{"compound": "ZrGeSb", "space_group": "P4/nmm", "method": "GGA-PBEsol", "atomic volume [A^3/atom]": 21}
{"compound": "aluminum monoxycarbide", "space_group": "P4̄m2, tetragonal", "system": "ε_biax = +1% in the (001) plane", "method": "LDA", "atomic volume [A^3/atom]": 11}
{"compound": "NiPtCu8", "space_group": "P4/m", "system": "+0.8% biaxial strain in the (001) plane", "method": "r²SCAN", "atomic volume [A^3/atom]": 12}
{"compound": "InTiZr₄", "space_group": "P4/mmm, tetragonal", "method": "r²SCAN+SOC", "atomic volume [A^3/atom]": 22}
{"compound": "AlInN₂", "space_group": "R3m, rhombohedral", "method": "r²SCAN+D3(BJ)+SOC", "atomic volume [A^3/atom]": 13}
{"compound": "NiZn₅O₆", "space_group": "C2/m, monoclinic", "method": "rigid-ion Morse (force field)", "atomic volume [A^3/atom]": 9}
{"compound": "RbNaTe", "space_group": "F4̄3m, cubic", "method": "r²SCAN", "atomic volume [A^3/atom]": 43}
{"compound": "PbCaSO₆", "space_group": "P312, trigonal", "method": "GGA-PBEsol", "atomic volume [A^3/atom]": 12}
{"compound": "SnGaIr₂Sr₂", "space_group": "P4mm, tetragonal", "method": "r²SCAN", "atomic volume [A^3/atom]": 25}
{"compound": "Ga₄InP₃Sb₂", "space_group": "R3m, rhombohedral", "system": "ε_biax = +1.5% in the (0001) plane", "method": "PET-OMAD-S+D3(BJ) (machine-learned potential)", "atomic volume [A^3/atom]": 24}
{"compound": "tetrapalladium sulfide", "space_group": "P4̄2₁c, tetragonal", "system": "+1.2% uniaxial strain parallel to [100]", "method": "PET-OMat-S (machine-learned potential)", "atomic volume [A^3/atom]": 15}
{"compound": "IrTa₇", "space_group": "Pm3̄, cubic", "method": "LAK", "atomic volume [A^3/atom]": 18}
{"compound": "PbSnAg₆Ba₂", "space_group": "Amm2, orthorhombic", "method": "GGA-PBEsol", "atomic volume [A^3/atom]": 25}
{"compound": "lithium peroxide", "space_group": "P4₂/mnm, tetragonal", "system": "ε_biax = -3% in the (001) plane", "experimental value": "unstrained LiO (P63/mmc): volume = 8.37 Å³/atom (diffraction)", "method": "HSE06", "atomic volume [A^3/atom]": 9}
{"compound": "La2Pd2Si", "space_group": "Immm", "method": "r²SCAN+SOC", "atomic volume [A^3/atom]": 22}
{"compound": "HfNiCuIn", "space_group": "F-43m", "system": "-1% biaxial strain in the (001) plane", "method": "MS0", "atomic volume [A^3/atom]": 15}